Task: estimate the RPBE result for B32 LiAl (under 20 GPa pressure) (remark: doubtful).
Answer: density of states within about 0.2 eV of the Fermi level 0.149 states/eV per atom

Task: estimate the DFT-PBEsol result for trigonal InAlPAs (P3m1, #156).
Answer: elastic constant C33 140.9 GPa, elastic constant C44 27.71 GPa, Poisson's ratio (Hill average) 0.288, Vickers hardness (empirical estimate) 5.175 GPa, longitudinal speed of sound in a polycrystal 5.191 km/s and transverse speed of sound in a polycrystal 2.832 km/s

Q: What does DFT-PBEsol give for B1 CdTe?
A: The transverse speed of sound in a polycrystal is 1.743 km/s and the elastic Debye temperature is 193.6 K.
Experimentally, CdTe (zincblende, F-43m) has a transverse speed of sound of 1.7 km/s (300 K) and a Debye temperature of 160 K (calorimetric, low-temperature limit).

Task: estimate the PET-OMAD-S (machine-learned potential) result for 3C-GaP.
Answer: shear modulus (Hill average) 45.11 GPa, Young's modulus (Hill average) 113.6 GPa, elastic constant C11 119.0 GPa, elastic constant C12 58.14 GPa, elastic constant C44 58.75 GPa and Poisson's ratio (Hill average) 0.259
As measured, GaP (F-43m) has a shear modulus of 56 GPa (polycrystal, 298 K), a Young's modulus of 139 GPa (polycrystal, 298 K), a C11 of 140.5 GPa (quoted from Yogurtcu et al. 1981), a C12 of 62.4 GPa, a C44 of 70.33 GPa (single crystal, 300 K) and a Poisson's ratio of 0.305 (298 K).

Q: What does DFT-r2SCAN give for cubic Cu (Fm-3m, #225) (biaxial ε_∥ = -0.8%, (001) plane)?
A: The volume is 11.4 Å³ per atom.
Measurements on unstrained Cu (Fm-3m) find a volume of 11.81 Å³/atom (diffraction).

Task: estimate the DFT-PBEsol result for macedonite (PbTiO3).
Answer: lattice constant a 3.864 Å, density 7.939 g/cm³ and mean distance to the nearest neighbour 1.992 Å
When it is measured, a = 3.902, c = 4.143 Å (tetragonal perovskite) and the density is 7.9 g/cm³ (single crystal).

Task: estimate the PET-OMat-S (machine-learned potential) result for Y2ScGaN4 (R-3m).
Answer: elastic constant C44 66.19 GPa, Poisson's ratio (Hill average) 0.335, longitudinal speed of sound in a polycrystal 6.636 km/s, transverse speed of sound in a polycrystal 3.309 km/s and elastic Debye temperature 474.3 K

Task: estimate the DFT-r2SCAN result for LiGaAs (P63/mmc).
Answer: volume 17.1 Å³ per atom